DFT results

Q: What does DFT (PBE) give for RbBiO2 [C2/c] (remark: without LO-TO splitting)?
A: The highest zone-center phonon frequency is 525 cm⁻¹.

Q: What does PET-OMAD-S (machine-learned potential) give for LiCuIn2S4 [I-4]?
A: The bulk modulus is 54 GPa.

Q: What does rVV10 give for GeBi4Te7 [P-3m1] (at 2 GPa)?
A: The change in volume is -4.734 %.

Task: estimate the DFT-LDA result for InGaSb2 [P3m1] (remark: without LO-TO splitting).
Answer: highest zone-center phonon frequency 212 cm⁻¹

Task: estimate the GW (G0W0@PBE) result for ScAlO3 [R32] (pressure: 8 GPa).
Answer: calculated smallest direct gap 7.205 eV

Task: estimate the r2SCAN meta-GGA result for WMo2N3 [Cmc2_1] (-0.75% (001) biaxial strain).
Answer: volume 10 Å³ per atom

Task: estimate the DFT (PBEsol) result for ordered In0.5Al0.5Sb [P-4m2] (-1% (110) biaxial strain).
Answer: lattice constant a 4.488 Å, lattice constant c 6.260 Å, density 5.076 g/cm³, mean distance to the nearest neighbour 2.708 Å, shortest distance from In to its first shell of neighbours 2.796 Å and longest distance from In to its first shell of neighbours 2.796 Å

Q: What does PBE+D3(BJ) give for TaWS4 [P-6m2] (+3% (0001) biaxial strain)?
A: The strain normal to the (0001) plane is -0.645 %.

Q: What does PBE+U give for SrPbHf2O6 [P4/mmm] (remark: doubtful)?
A: The mean electron effective mass is 0.83 electron masses.

Q: What does DFT (PBE) give for SnGeSi4N8 [Pm] (uniaxially strained by +2.4% along [100])?
A: The volume is 12 Å³ per atom.

Task: estimate the DFT-LDA result for PbAl2SnO6 [P4/mmm] (at the lattice parameters of PbTi2SnO6).
Answer: density of states within about 0.2 eV of the Fermi level 0.352 states/eV per atom

Q: What does MS2 give for rhombohedral Sb [R-3m] (at 6 GPa)?
A: The mean Fermi velocity is 8.062 10⁵ m/s.

Q: What does PBE+U give for LuSc2Mn3O9 [P63cm]?
A: The formation energy is -3.0 eV per atom.

Q: What does PET-OMat-S (machine-learned potential) give for corundum-type Mn2O3 (remark: not the ground state)?
A: The volume is 11 Å³ per atom.
Experimentally, Mn2O3 (Ia-3) has a volume of 10.48 Å³/atom (diffraction).

Q: What does PET-OMat-S (machine-learned potential) give for Ag3In4Sb [Pm] (remark: without LO-TO splitting)?
A: The highest zone-center phonon frequency is 141 cm⁻¹.

Task: estimate the RPBE result for Sr2HfSnO6 [I4/m] (remark: doubtful: it includes the strain energy of another functional's geometry).
Answer: energy relative to the P4/mmm structure -31.16 meV/atom